Calculated properties

- NaFe₂Pd₃ (P6/mmm): r²SCAN average volume per atom 17.2 Å3/atom
- cupric oxide (CuO) (C2/c): a learned potential, on a structure that the potential relaxed and DFT didn't MLIP-relaxed volume (no DFT relaxation) 9.62 Å3/atom, energy of formation ΔEf from a machine-learned interatomic potential at the geometry optimized with that potential rather than DFT -0.686 eV per atom, MLIP energy above competing phases (MLIP-relaxed structure, no DFT relaxation) 78 meV per atom [measured: CuO (Cc): volume 10.16 Å³/atom (diffraction); CuO (tenorite, C2/c): formation enthalpy -157.3 kJ/mol (298 K)]
- CsMg₂AuBi₂ (I4/mmm): r2SCAN+rVV10 crystal density 6.25 g/cm3, decomposition energy (negative if stable) 127 meV per atom, energy of cohesion 2.61 eV per atom
- MnI2 (Pbcn): r2SCAN+U+rVV10 magnetization M 0.00 μB/atom
- NaLiCr₂S₄ (Imma): r²SCAN magnetization M 0.75 μB/atom
- Li₂Ba₂Y₃H₁₂ (I4mm): r²SCAN magnetization M 0.00 μB/atom
- CeCoSi (Pnma): r²SCAN crystal density 7.47 g/cm3, decomposition energy (negative if stable) 32 meV per atom, energy of cohesion 5.07 eV per atom, DOS at the Fermi level 0.61 per eV per atom
- CsTc₃Te₃ (P6₃/m): a learned potential, harmonic, on a structure that the potential relaxed and DFT didn't frequency of the softest zone-centre optic mode with a machine-learning interatomic potential (negative when imaginary) 44 cm^-1, ML-potential frequency of the top Gamma-point phonon excluding the LO shift 244 cm^-1, lowest vibrational wavenumber among modes that double the unit cell (machine-learned force field, negative when imaginary) 19 cm^-1, frequency of the most unstable phonon mode with a machine-learned interatomic potential (negative, or 0 if all modes are stable) 0 cm^-1, MLIP maximum phonon frequency 256 cm^-1, mean phonon frequency ⟨ω⟩ (MLIP) 139 cm^-1
- Cs2Hg3Te2O10 (P-1): r²SCAN magnetization M 0.00 μB/atom
- LiCo(PO4)F (P-1): r²SCAN crystal density 3.87 g/cm3, decomposition energy (negative if stable) 2 meV per atom, energy of cohesion 4.94 eV per atom
- Ti₄CuAl₈ (Cmmm): r²SCAN formation enthalpy -0.35 eV per atom
- WMoRu₂ (Pmm2): r²SCAN formation enthalpy 0.09 eV per atom
- Nb₂Mn₃Fe (P6₃/mmc): PBE with spin-orbit coupling in second variation magneto-crystalline anisotropy coefficient K within GGA-PBE 0.21 MJ/m³, MCA energy per magnetic site calculated with the PBE functional 0.027 meV, orbital part of the moment on the most strongly magnetic atom with the Perdew-Burke-Ernzerhof functional 0.012 μ_B
- YCo₃Ga₂ (P6/mmm): r²SCAN formation enthalpy -0.31 eV per atom
- Au₂IBr (Cmme): r2SCAN+rVV10 formation enthalpy -0.07 eV per atom
- Sc2CoNiGa2 (Pmc21): GGA-PBE average volume per atom 15.7 Å3/atom